Simulation summary

Q: What does PET-OMAD-S (machine-learned potential) give for NbAs [I41md] (at 5 GPa)?
A: The volume is 16.7 Å³ per atom.
When NbAs (I41md) at ambient pressure is measured, the volume is 17.39 Å³/atom (diffraction).

Q: What does SevenNet-l3i5 (machine-learned potential) give for MgGeP$_2$ [R-3m]?
A: The volume is 17.6 Å³ per atom.

Q: What does PBE give for wurtzite ZnO [P6$_3$mc] ((0001) biaxial strain, ε = -0.8%)?
A: The volume is 12.2 Å³ per atom.
Experiment gives unstrained ZnO (P63mc) a volume of 11.90 Å³/atom (293 K, diffraction).

Q: What does PBE+D3(BJ) give for rhombohedral Sb (uniaxial strain ∥ [1-100]: -1%)?
A: The volume is 29.6 Å³ per atom.
Experiment gives unstrained Sb (R-3m) a volume of 30.14 Å³/atom (diffraction).

Q: What does PBEsol give for ScGaN$_2$ (scandium gallium nitride) [P3m1]?
A: The volume is 12.8 Å³ per atom.

Q: What does PET-OMAD-S (machine-learned potential) give for body-centered cubic Nb (at p = 3 GPa)?
A: The volume is 17.2 Å³ per atom.
Measurements on Nb (Im-3m) at ambient pressure find a volume of 18.56 Å³/atom (diffraction).

Task: estimate the PBE+D3 result for RbS$_2$ (rubidium sulfide) [I4/mmm].
Answer: volume 32.4 Å³ per atom

Task: estimate the r2SCAN result for SnSiO$_4$ [I-4].
Answer: volume 17.9 Å³ per atom